Calculated properties

| compound | symmetry | system | theory | remark | magnetic moment [Bohr magnetons per atom] | measured |
|---|---|---|---|---|---|---|
| BaMnOsO6 (barium manganese osmium oxide) | P312 | -3% biaxial strain in the (0001) plane | r²SCAN-L | - | 0.56 | - |
| MnPdO4 (manganese palladium oxide) | P21/c | - | AM05 | - | 0.00 | - |
| intermetallic Gd2AgZn | P4/mmm | +2% biaxial strain in the (001) plane, other dimensions held | MS-B86bl | - | 3.75 | - |
| FePtO3 | Cmmm | - | WC | - | 0.60 | - |
| NiNO2F6 | Cmmm | - | HSE06+D3(BJ) | - | 0.10 | - |
| Gd3Ga5O12 garnet | - | - | PBEsol+SOC | - | 1.04 | - |
| intermetallic Ru5Co3 | Im-3m | - | AM05 | doubtful | 0.39 | - |
| hexagonal Mn5Ge3 | - | +1.2% biaxial strain in the (0001) plane | r2SCAN meta-GGA | - | 1.84 | Mn5Ge3 (P63/mcm): net moment = 1.62 μB/atom (on a bulk sample) |
| intermetallic CrPd3 | I4/mmm | -0.8% biaxial strain in the (001) plane | rMS-RPBEl | - | 0.80 | - |
| Co3CuAl3 | R3m | +3% uniaxial strain along [0001] | DFT (PBEsol) | doubtful | 0.35 | - |
| KGdSSe | R3m | - | LC-ωPBE | - | 1.75 | - |
| CaMnO2 (calcium manganese oxide) | Pmmn | at 2 GPa | DFT (PBEsol) | - | 1.25 | - |
| RhMnSe4 (rhodium manganese selenide) | C2/m | - | rev-vdW-DF2 | - | 0.44 | - |
| intermetallic Y3Co7Au2 | R-3m | - | HSE06 hybrid DFT | - | 1.00 | - |
| intermetallic In2CoSn | P63/mmc | - | MS-PBEl | - | 0.26 | - |
| cubic perovskite CsMnCl3 | - | -3% biaxial strain in the (001) plane | HSE06 hybrid DFT | - | 0.00 | - |